DFT results

[MACE-MPA-0 (machine-learned potential)] WMoO6 in P4cc, -2.4% biaxial strain in the (001) plane, other dimensions held: lowest optical phonon at the zone centre (negative if imaginary) = -65.40 cm⁻¹
[DFT-PBE] Mg14AlCd in P-6m2: volume = 22.1 Å³ per atom
[WC] tetragonal Sn2PbBaO6 in P4/mmm: energy of formation = -1.93 eV per atom
[MACE-MPA-0 (machine-learned potential)] A15 CoV3: volume = 12.4 Å³ per atom
[DFT-PBE] trigonal Mo2Hf4BN in P-3m1, external pressure of 16 GPa: density of states within about 0.2 eV of the Fermi level = 0.781 states/eV per atom
[DFT-PBEsol] monoclinic GeSi2N4 in P21/m, uniaxially strained by +0.8% along [010]: energy relative to the unstrained cell = 0.938 meV/atom, uniaxial stress, positive in tension = 3.516 GPa
[DFT-PBEsol] tetragonal HfO2 in P42/nmc: density = 10.77 g/cm³, mean distance to the nearest neighbour = 2.051 Å, lattice constant a = 3.552 Å, lattice constant c = 5.147 Å, shortest distance from Hf to another atom = 2.051 Å [lab value: HfO2 (phase not stated): density 10.2 g/cm³]
[DFT-PBE] HfVN2 in P4/mmm, -1.2% uniaxial strain along [100] (remark: not the ground state): net moment = 0.37 μB per atom
[DFT (LDA)] tetragonal Al5Mo3 in P4/mmm, shear strain of +1.5% between the [110] and [001] directions: density of states within about 0.2 eV of the Fermi level = 0.661 states/eV per atom, energy relative to the unstrained cell = 0.885 meV/atom, shear stress = 1.302 GPa
[DFT-PBE] trigonal AuInSb2 in P3m1: energy of formation = 0.07 eV per atom
[MACE-MPA-0 (machine-learned potential)] RuPd2NiSi4 in Pm, +2.4% uniaxial strain along [100]: energy relative to the unstrained cell = 4.637 meV/atom, uniaxial stress, positive in tension = 4.365 GPa
[DFT-PBEsol] tetragonal AlCuAgCo in I-4m2, (001) plane strained biaxially by -2%: volume = 12.8 Å³ per atom
[DFT-PBEsol] rock salt ZnO in Fm-3m, (001) plane strained biaxially by -0.8%: mean electron mass = 0.18 electron masses [lab value: unstrained ZnO (hexagonal, P63mc): electron mass 0.27 m_e (300 K)]
[DFT-PBEsol] β-MoSi2, (0001) plane strained biaxially by +1% (remark: doubtful: the gap is so narrow that the bands may be crossed or inverted): theoretical band gap = 0.04 eV
[DFT-r2SCAN] NiSi in Pmmn: density of states within about 0.2 eV of the Fermi level = 0.253 states/eV per atom, mean Fermi velocity = 6.040 10⁵ m/s
[CHGNet 0.3.0 (machine-learned potential)] L10 GaTi in P4/mmm, external pressure of 3 GPa: volume = 15.2 Å³ per atom
[DFT-PBEsol] tetragonal ordered Ge0.25Si0.75 in P-4m2, (001) plane strained biaxially by -4.5% (remark: without LO-TO splitting): top optical phonon = 504 cm⁻¹ [lab value: Ge0.25Si0.75 (diamond-type random alloy, Fd-3m): highest zone-centre phonon 502 cm⁻¹ (film, 300 K, Raman scattering)]
[EAM (force field)] orthorhombic WTi in Cmmm, (001) plane strained biaxially by -1%: lowest optical phonon at the zone centre (negative if imaginary) = 100.7 cm⁻¹
[DFT-PBEsol] 21R-SiC in R3m, uniaxially strained by -1% along [1-100]: theoretical band gap = 1.60 eV [lab value: unstrained SiC (21R, R3m): band gap 2.86 eV (4.2 K, indirect, exciton gap (exciton binding energy not added))]
[DFT-r2SCAN] trigonal MoNbN2 in P-3m1: lattice constant a = 2.890 Å, lattice constant c = 5.753 Å, density = 8.657 g/cm³, mean distance to the nearest neighbour = 2.194 Å, shortest distance from Nb to its first shell of neighbours = 2.220 Å, longest distance from Nb to its first shell of neighbours = 2.220 Å
[DFT-PBEsol] monoclinic Cu3Ni2 in C2/m, uniaxially strained by -2% along [100] (remark: doubtful: the average over energy may be far from the value at the Fermi level itself, and can even change the other way): density of states within about 0.2 eV of the Fermi level = 0.806 states/eV per atom
[DFT-PBE] tetragonal PbCdTi2 in P4/mmm: density of states within about 0.4 eV of the Fermi level = 0.910 states/eV per atom, energy relative to the Pmmm order = -24.36 meV/atom
[MACE-MPA-0 (machine-learned potential)] rhombohedral AlGaO3 in R-3, (10-10) plane strained biaxially by +1.2%: energy relative to the unstrained cell = 3.296 meV/atom, mean in-plane stress, positive in tension = 4.662 GPa
[PET-OMat-S (machine-learned potential)] orthorhombic Al9NbTa2 in Fmmm, uniaxially strained by -0.8% along [001]: energy relative to the unstrained cell = 0.909 meV/atom, uniaxial stress, positive in tension = -2.230 GPa
[DFT (LDA)] orthorhombic ZnCd2Te3 in Imm2: hole mass (harmonic mean over directions) = 0.162 m_e
[DFT-PBE] Ru in Fm-3m: density of states within about 0.2 eV of the Fermi level = 1.115 states/eV per atom, mean Fermi velocity = 6.645 10⁵ m/s, shear modulus (Hill average) = 182.4 GPa, Young's modulus (Hill average) = 456.9 GPa, elastic constant C11 = 468.5 GPa, elastic constant C12 = 226.9 GPa [lab value: Ru (P63/mmc): shear modulus 172 GPa, Young's modulus 414 GPa (static)]
[SCAN] hexagonal Rb2Te in P63/mmc, external pressure of 6 GPa: hole mass (harmonic mean over directions) = 0.398 m_e
[DFT-PBE] MgAl2SiO6 in P-6m2: theoretical band gap = 1.41 eV
[DFT-PBEsol] cubic SrF2, ε_biax = +1% in the (110) plane, all other strains zero: static permittivity = 7.8 [lab value: unstrained SrF2 (fluorite, Fm-3m): static permittivity 6.5 (298 K)]
[PBE0@PBE] rhombohedral perovskite AlBiO3, ε_biax = +2% in the (0001) plane, all other strains zero: theoretical band gap = 4.89 eV
[PET-MAD-S 1.6 (machine-learned potential)] trigonal Ga3PAsSb in P3m1: lowest optical phonon at the zone centre (negative if imaginary) = 53.23 cm⁻¹
[DFT-PBE] orthorhombic ordered In0.5Al0.5N in Pna21: energy relative to the Pmc21 structure = -22.51 meV/atom